With HSE, we obtain for CaFeO(PO4) [C2/c] a theoretical minimum direct energy gap of 3.42 eV and a D_calc of 3.74 g/cc. Calculations on rhombohedral silver antimony sulfide [R3] with HSE yield a theoretical minimum direct energy gap of 1.87 eV. In the lab, AgSbS2 (miargyrite, monoclinic, Cc) shows a band gap of 1.72 eV (powder, diffuse reflectance spectroscopy). With HSE, we obtain for triclinic Mo4 O49 P8 Zr8 [P1] a theoretical minimum direct energy gap of 4.72 eV and a D_calc of 3.15 g/cc. With r2SCAN+rVV10, we obtain for rhombohedral Ga1 Li1 O6 Tc2 [R3] a theoretical minimum direct energy gap of 1.65 eV. Calculations on K2Mn3V8O17 [C2] with r2SCAN+U yield a theoretical minimum direct energy gap of 0.34 eV. Calculations on monoclinic gallium tantalate [Pc] with r²SCAN yield a theoretical minimum direct energy gap of 3.83 eV. With r2SCANh, we obtain for tetragonal Be1 N2 Ti1 [I-42d] a theoretical minimum direct energy gap of 3.23 eV and a D_calc of 3.59 g/cc. With HSEsol, we obtain for Cs2CaBr4 [I4/mmm] a theoretical minimum direct energy gap of 5.62 eV, a D_calc of 3.69 g/cc and a ΔE vs. competing phases of 3 meV/atom.